Computed values

## ZrPd₂Al₅ [I4/mmm, tetragonal]
MACE-MPA-0 (machine-learned potential) results
elastic constant C44: 85.32 GPa
Poisson's ratio (Hill average): 0.267
longitudinal speed of sound in a polycrystal: 6.407 km/s
transverse speed of sound in a polycrystal: 3.611 km/s
elastic Debye temperature: 475.5 K

## Ti₆SnSb₂ [P6̄2m, hexagonal]
PET-OMAD-S (machine-learned potential) results
elastic constant C44: 55.23 GPa
Poisson's ratio (Hill average): 0.360
longitudinal speed of sound in a polycrystal: 4.949 km/s
transverse speed of sound in a polycrystal: 2.312 km/s
elastic Debye temperature: 293.4 K

## V₃WB₈ [P6/mmm, hexagonal]
MACE-MPA-0 (machine-learned potential) results
elastic constant C44: 237.8 GPa
highest zone-centre vibration of the computed cell: 928.0 cm⁻¹
energy of mixing from VB2 and WB2 in the P6/mmm structure: -20.23 meV/atom
Poisson's ratio (Hill average): 0.207
longitudinal speed of sound in a polycrystal: 9.366 km/s
transverse speed of sound in a polycrystal: 5.692 km/s

## Rb₂NaMnH₆ [P3̄m1, trigonal]
PBEsol results
elastic constant C44: 4.42 GPa
Poisson's ratio (Hill average): 0.231
longitudinal speed of sound in a polycrystal: 3.118 km/s
transverse speed of sound in a polycrystal: 1.844 km/s
elastic Debye temperature: 235.5 K

## TiRu₂Pt₂Al₃ [P4mm, tetragonal]
PET-OMat-S (machine-learned potential) results
elastic constant C44: 88.33 GPa
Poisson's ratio (Hill average): 0.303
longitudinal speed of sound in a polycrystal: 5.450 km/s
transverse speed of sound in a polycrystal: 2.897 km/s
elastic Debye temperature: 396.2 K

## Ti₂Al₃ [P4/m, tetragonal]
EAM (force field) results
elastic constant C44: 83.38 GPa
Poisson's ratio (Hill average): 0.297
longitudinal speed of sound in a polycrystal: 7.859 km/s
transverse speed of sound in a polycrystal: 4.226 km/s
elastic Debye temperature: 550.3 K

## NaAuC₂ [P4/mmm, tetragonal]
HSE06 results
elastic constant C44: 2.92 GPa
Poisson's ratio (Hill average): 0.283

## InGa₆P₇ [R3, rhombohedral]
GFN1-xTB (tight binding) results
elastic constant C44: 33.65 GPa
Poisson's ratio (Hill average): 0.275
Vickers hardness (empirical estimate): 5.701 GPa

## IrPTe [P2₁3, cubic]
PBEsol results
elastic constant C44: 89.08 GPa
Poisson's ratio (Hill average): 0.245
longitudinal speed of sound in a polycrystal: 5.458 km/s
transverse speed of sound in a polycrystal: 3.172 km/s
elastic Debye temperature: 398.3 K

## Ta₈Mo [I4/mmm, tetragonal]
PET-MAD-S 1.6 (machine-learned potential) results
elastic constant C44: 56.84 GPa
Poisson's ratio (Hill average): 0.349
longitudinal speed of sound in a polycrystal: 3.635 km/s
transverse speed of sound in a polycrystal: 1.751 km/s
elastic Debye temperature: 224.1 K

## BeZn₃S₄ [I4̄2m, tetragonal]
PET-OMat-S (machine-learned potential) results
elastic constant C44: 53.15 GPa
Poisson's ratio (Hill average): 0.272
longitudinal speed of sound in a polycrystal: 5.870 km/s
transverse speed of sound in a polycrystal: 3.284 km/s
elastic Debye temperature: 410.8 K

## Ta₄V₅WC₅ [P3m1, trigonal]
PET-OMAD-S (machine-learned potential) results
elastic constant C44: 70.24 GPa
Poisson's ratio (Hill average): 0.310

## Fe₇Pt₆ [R3̄m, rhombohedral]
MEAM (force field) results
elastic constant C44: 123.4 GPa
Poisson's ratio (Hill average): 0.280
longitudinal speed of sound in a polycrystal: 5.020 km/s
transverse speed of sound in a polycrystal: 2.777 km/s
elastic Debye temperature: 390.2 K

## CuIr₂Al₄ [P4/mmm, tetragonal]
PET-OMat-S (machine-learned potential) results
elastic constant C44: 90.87 GPa
highest zone-centre vibration of the computed cell: 422.8 cm⁻¹
Poisson's ratio (Hill average): 0.309
longitudinal speed of sound in a polycrystal: 5.117 km/s
transverse speed of sound in a polycrystal: 2.692 km/s
elastic Debye temperature: 361.5 K

## Au₄SiO₄ [P4₂/n, tetragonal]
PBEsol results
elastic constant C44: 16.07 GPa
Poisson's ratio (Hill average): 0.434
longitudinal speed of sound in a polycrystal: 2.964 km/s
transverse speed of sound in a polycrystal: 1.011 km/s
elastic Debye temperature: 139.5 K

## Sr₃Ca₃As₄P₂ [P6̄2m, hexagonal]
MACE-MPA-0 (machine-learned potential) results
elastic constant C44: 28.03 GPa
highest zone-centre vibration of the computed cell: 301.3 cm⁻¹
energy of mixing from Ca3As2P and Sr3As2P in the P-62m structure: 9.755 meV/atom
Poisson's ratio (Hill average): 0.254
longitudinal speed of sound in a polycrystal: 4.748 km/s
transverse speed of sound in a polycrystal: 2.727 km/s

## Al2MoW4 [R-3m]
EAM (force field) results
elastic constant C44: 76.54 GPa
highest zone-centre vibration of the computed cell: 287.0 cm⁻¹
energy of mixing from Al2W5 and Al2Mo5 in the R-3m structure: -37.68 meV/atom
Poisson's ratio (Hill average): 0.314
longitudinal speed of sound in a polycrystal: 5.008 km/s
transverse speed of sound in a polycrystal: 2.608 km/s

## AgBiF₄ [P4/mmm, tetragonal]
PBEsol results
elastic constant C44: 14.23 GPa
Poisson's ratio (Hill average): 0.365
longitudinal speed of sound in a polycrystal: 3.919 km/s
transverse speed of sound in a polycrystal: 1.807 km/s
elastic Debye temperature: 245.6 K

## WZ InAs
PBEsol results
elastic constant C44: 20.97 GPa
Poisson's ratio (Hill average): 0.301
longitudinal speed of sound in a polycrystal: 4.002 km/s
transverse speed of sound in a polycrystal: 2.135 km/s
elastic Debye temperature: 233.2 K
measured: InAs (F-43m): Poisson's ratio 0.282 (isotropic average of measured elastic constants), longitudinal speed of sound 4.2 km/s, transverse speed of sound 2.35 km/s; InAs (cubic, F-43m): Debye temperature 251 K

## Ba₃La₄O₉ [R3, rhombohedral]
MACE-MPA-0 (machine-learned potential) results
elastic constant C44: 21.29 GPa
Poisson's ratio (Hill average): 0.342
longitudinal speed of sound in a polycrystal: 4.663 km/s
transverse speed of sound in a polycrystal: 2.284 km/s
elastic Debye temperature: 280.8 K

## BaSrBi [P4/nmm, tetragonal]
PET-OMat-S (machine-learned potential) results
elastic constant C44: 10.53 GPa
Poisson's ratio (Hill average): 0.255
longitudinal speed of sound in a polycrystal: 2.626 km/s
transverse speed of sound in a polycrystal: 1.505 km/s
elastic Debye temperature: 141.4 K

## RhPt3Sb8 [R-3]
PBEsol results
elastic constant C44: 63.01 GPa
Poisson's ratio (Hill average): 0.319
longitudinal speed of sound in a polycrystal: 4.281 km/s
transverse speed of sound in a polycrystal: 2.209 km/s
elastic Debye temperature: 261.8 K

## Ca₂AuO₂Cl [R3̄m, rhombohedral]
r2SCAN results
elastic constant C44: 15.86 GPa
Poisson's ratio (Hill average): 0.346
longitudinal speed of sound in a polycrystal: 4.377 km/s
transverse speed of sound in a polycrystal: 2.126 km/s
elastic Debye temperature: 267.1 K

## Ta₅Mo [P4/mmm, tetragonal]
PET-OMat-S (machine-learned potential) results
elastic constant C44: 38.28 GPa
Poisson's ratio (Hill average): 0.399
longitudinal speed of sound in a polycrystal: 4.027 km/s
transverse speed of sound in a polycrystal: 1.649 km/s
elastic Debye temperature: 212.9 K

## Cs₂ZnSnTe₄ [I4̄2m, tetragonal]
PET-OMat-S (machine-learned potential) results
elastic constant C44: 5.08 GPa
Poisson's ratio (Hill average): 0.262
longitudinal speed of sound in a polycrystal: 2.199 km/s
transverse speed of sound in a polycrystal: 1.248 km/s
elastic Debye temperature: 120.3 K

## LiAuC2 [P-6m2]
PBEsol results
elastic constant C44: 2.73 GPa
Poisson's ratio (Hill average): 0.301

## KInH [R3̄m, rhombohedral]
PBEsol results
elastic constant C44: 9.19 GPa
Poisson's ratio (Hill average): 0.235
longitudinal speed of sound in a polycrystal: 3.316 km/s
transverse speed of sound in a polycrystal: 1.951 km/s
elastic Debye temperature: 218.2 K

## LaRh2Si2N [I4/mmm]
PET-OMat-S (machine-learned potential) results
elastic constant C44: 70.48 GPa
Poisson's ratio (Hill average): 0.304
longitudinal speed of sound in a polycrystal: 5.959 km/s
transverse speed of sound in a polycrystal: 3.162 km/s
elastic Debye temperature: 416.7 K

## KRuS₃ [R3̄m, rhombohedral]
PBEsol results
elastic constant C44: 7.77 GPa
Poisson's ratio (Hill average): 0.303
longitudinal speed of sound in a polycrystal: 3.812 km/s
transverse speed of sound in a polycrystal: 2.027 km/s
elastic Debye temperature: 240.1 K

## Rh2Zn [I4/mmm]
PET-OMAD-S (machine-learned potential) results
elastic constant C44: 119.9 GPa
Poisson's ratio (Hill average): 0.277
longitudinal speed of sound in a polycrystal: 5.573 km/s
transverse speed of sound in a polycrystal: 3.096 km/s
elastic Debye temperature: 432.8 K

## Al₅P₂Sb₃ [R3m, rhombohedral]
PET-OMat-S+D3(BJ) (machine-learned potential) results
elastic constant C44: 26.89 GPa
Poisson's ratio (Hill average): 0.288
Vickers hardness (empirical estimate): 4.629 GPa
longitudinal speed of sound in a polycrystal: 5.283 km/s
transverse speed of sound in a polycrystal: 2.884 km/s
elastic Debye temperature: 326.1 K

## Ca₃Al₂O₆ [I4/mmm, tetragonal]
rigid-ion Morse (force field) results
elastic constant C44: 64.21 GPa
Poisson's ratio (Hill average): 0.362